First-principles data

## Ba2Au6AgZn (space group C2/m)
DFT-HSE06 results
theoretical bandgap: 0.00 eV

## TaTi2C3 (space group P-3m1, #164)
DFT-PBEsol results
N(E) within ~0.4 eV of E_F: 0.256 states/eV per atom

## ZrPd2Si2 (space group I4/mmm, #139), As substitutional on Si, on 1 of 10 sublattice sites
DFT-r2SCAN results
N(E) within ~0.4 eV of E_F: 0.460 states/eV per atom

## VW2GeSi5 (space group Fmm2, #42), (010) surface plane, 6.8 Å thick film
DFT-HSE06 results
N(E) within ~0.2 eV of E_F: 0.452 states/eV per atom

## Cd4HgZnTe6 (space group Cm), neutral H interstitial, 36-atom cell
vdW-DF3-opt2 results
theoretical maximum bandgap in the neighbourhood of the Fermi energy: 0.254 eV
theoretical E_LUMO − E_HOMO: 0.000 eV

## MgHfTi2C (space group P4/mmm, #123), neutral Hf monovacancy, cell size N_atoms = 30
DFT-r2SCAN results
N(E) within ~0.4 eV of E_F: 0.652 states/eV per atom

## Ti8Ta6Al (space group R-3, #148), (0001) surface plane, 11.2 Å thick film
DFT-HSE06 results
remark: doubtful: it includes the strain energy of another functional's geometry
E_surf: 2.14 J/m²

## Hf8FeCoZn2 (space group I4/mmm, #139)
DFT-PBEsol results
theoretical bandgap: 0.00 eV

## SrPd2ZnGa (space group I-4m2), neutral Pd vacancy, 25-atom cell, from the pure elements
MACE-MPA-0 (machine-learned potential) results
defect formation enthalpy ΔH_f: 1.49 eV

## Y7ScO12 (space group Pm, #6)
MACE-MPA-0 (machine-learned potential) results
E_f: -3.56 eV atom⁻¹

## PdGeS (space group Pca2_1, #29), neutral S monovacancy, 24-atom cell, μ_i = μ_i(pure element)
AM05 results
remark: doubtful: it includes the strain energy of another functional's geometry
defect formation enthalpy ΔH_f: 2.20 eV

## Hf2TaSSe5, neutral Hf monovacancy (next to 2 S and 4 Se) in a sheet, 27-atom cell, μ_i = μ_i(pure element)
SevenNet-0 (machine-learned potential) results
defect formation enthalpy ΔH_f: 4.47 eV

## Cs2Rb2HgBi2 (space group R-3m, #166), (11-20) surface plane, 6.4 Å thick film
DFT-PBEsol results
ionization potential (IP): 2.17 eV

## Pt7Ni (space group Fm-3m, #225), Fe substitutional on Ni, on 1 of 4 sublattice sites
DFT-r2SCAN results
cell parameter a: 7.809 Å
doped-site bond distance d_avg, averaged over the 12 nearest neighbours: 2.754 Å
relative change in mean atomic volume: 0.309 %

## ordered MoSe1.5Te0.5 (space group C2/m, #12), freestanding sheet, 2-layer slab
HSE06+D3 results
theoretical bandgap: 1.54 eV
experimental value: MoSe1.5Te0.5 (alloy, P63/mmc): optical gap = 1.42 eV (1 layer, photoluminescence peak)

## K2NaNbSe4 (space group I-42m, #121), (001) surface plane, 10.9 Å thick film
DFT-HSE06 results
electron affinity (EA): 3.55 eV